Simulation summary

When AgPtCu2 in P2/m (1/1 SL) is calculated with PET-OMat-S (machine-learned potential), the Hill-averaged shear modulus GH is 47.15 GPa, the E_Hill is 128.0 GPa, the Poisson's ratio (Hill) is 0.357, the longitudinal sound velocity vl (polycrystalline) is 4.138 km s⁻¹, the isotropic aggregate VS is 1.950 km s⁻¹ and the Debye temperature from elastic constants is 268.6 K.

When In3GaTeSeS2 in Pm (2 + 2 superlattice) is calculated with DFT (PBEsol), the crystal density is 5.662 g/cm3, the average distance from each atom to its closest neighbor is 2.532 Å, the lattice parameter a is 4.618 Å, the unit-cell edge length b is 4.045 Å, the cell length c is 21.51 Å and the conventional-cell β is 90.34 deg.

We ran r2SCAN meta-GGA on NbPtSi in Pnma and found that its atomic volume is 15.2 Å³ per atom. Experiment gives it a volume of 15.00 Å³/atom (diffraction).

We ran SevenNet-0+D3(BJ) (machine-learned potential) on AgGaSeS in Pmm2 (1 + 1 superlattice) and found that its Hill-averaged shear modulus GH is 13.35 GPa, its E_Hill is 37.21 GPa, its Γ-point frequency of the computational cell's topmost phonon branch is 298.3 cm^-1, its Poisson's ratio (Hill) is 0.393, its longitudinal sound velocity vl (polycrystalline) is 3.799 km s⁻¹ and its isotropic aggregate VS is 1.593 km s⁻¹.

We ran GLLB-SC on Bi2Se2ICl in P3m1 (1 + 1 superlattice) and found that its directional harmonic mean hole mass ⟨1/mh*⟩⁻¹ is 1.770 mₑ.

When Sr2SiGeO6 in P4/mmm (1 + 1 superlattice) is calculated with DFT-LDA, the atomic volume is 10.2 Å³ per atom.

We ran BLYP on CaPd2SiP in I4mm (remark: doubtful: it includes the strain energy of another functional's geometry) and found that its ΔHf is -0.77 eV/atom.

When Ge2SeTe in Pm is calculated with LAK, the onset energy of strong light absorption (abs. coeff. 10/μm) is 1.215 eV, the spectral reflectance at 589 nm is 43.18 %, the real refractive index (589 nm) is 4.376, the k (589 nm) is 1.379, the real refractive index (193 nm) is 1.034 and the k (193 nm) is 2.251.

When AgAu6In in P-6m2 is calculated with PET-MAD-S 1.6 (machine-learned potential), the single-crystal elastic constant C44 is 20.16 GPa, the Γ-point frequency of the computational cell's topmost phonon branch is 132.8 cm^-1, the Poisson's ratio (Hill) is 0.402, the longitudinal sound velocity vl (polycrystalline) is 2.905 km s⁻¹, the isotropic aggregate VS is 1.176 km s⁻¹ and the Debye temperature from elastic constants is 150.7 K.

When TaW in Pm-3m is calculated with TM, the spectral reflectance at 589 nm is 48.06 %, the real refractive index (589 nm) is 2.837, the k (589 nm) is 2.670, the real refractive index (193 nm) is 1.226 and the k (193 nm) is 3.555.

When hexagonal CdS is calculated with HSE06 hybrid DFT, the Hill-averaged shear modulus GH is 18.66 GPa, the E_Hill is 50.72 GPa, the single-crystal elastic constant C11 is 86.33 GPa, the single-crystal elastic constant C12 is 50.27 GPa, the single-crystal elastic constant C13 is 42.71 GPa and the single-crystal elastic constant C33 is 94.77 GPa. Measurements on it find a shear modulus of 15 GPa, a Young's modulus of 45 GPa, a C11 of 81.6 GPa (hexagonal, single crystal), a C12 of 53.2 GPa, a C13 of 51 GPa and a C33 of 94.1 GPa (hexagonal, single crystal, 298 K).

We ran WC on MnRh5 in Cmmm and found that its magnetic moment is 0.32 μB per atom.

When LaYIr2AlGa2 in Cm (2/2 SL) is calculated with r2SCAN meta-GGA, the atomic volume is 19.8 Å³ per atom.

When NdCo2In in Pmma is calculated with PET-OMat-S (machine-learned potential), the ΔHf is -0.21 eV/atom.

We ran HSE06 hybrid DFT on ReSTe in F-43m and found that its calculated band gap is 0.57 eV.

We ran MN12-SX on Ga2BiAs in P-4m2 and found that its calculated band gap is 0.00 eV.

When LiSeAsS in Pm is calculated with DFT (PBEsol), the directional harmonic mean hole mass ⟨1/mh*⟩⁻¹ is 0.280 mₑ, the Hill-averaged shear modulus GH is 23.23 GPa, the E_Hill is 57.64 GPa, the Poisson's ratio (Hill) is 0.241, the longitudinal sound velocity vl (polycrystalline) is 4.093 km s⁻¹ and the isotropic aggregate VS is 2.392 km s⁻¹.

When NbMoSe4 in R3m (2/2 SL) is calculated with r2SCAN+D3(BJ), the near-Fermi-level density of states (DOS, window half-width ≈ 0.4 eV) is 0.378 states/eV per atom.

We ran r2SCAN meta-GGA on MnFe2Ge in P4/mmm and found that its magnetic moment is 1.85 μB per atom. Experimentally, MnFe2Ge (alloy, P63/mmc) has a saturation moment per atom of 1.275 μB (10 K, SQUID magnetometry up to 5 T).

We ran MACE-MPA-0 (machine-learned potential) on AgAuIn2 in P21/c (2 + 2 superlattice) and found that its ΔHf is -0.12 eV/atom.

We ran v2-sregTM on Ti2AgAu in Pmm2 (3 + 3 superlattice) and found that its near-Fermi-level density of states (DOS, window half-width ≈ 0.4 eV) is 0.883 states/eV per atom, its DOS spin polarization near EF is 18.33 % and its maximum local spin moment is 0.840 Bohr magnetons.

We ran SCAN+rVV10 on CdHgS2 in R-3m and found that its atomic volume is 20.4 Å³ per atom.

When ScInN2 in P-4m2 (1/1 SL) is calculated with DFT (PBEsol), the K0 is 141 GPa.

We ran r2SCAN0 on HfZrSSe3 in Pm and found that its calculated band gap is 2.08 eV.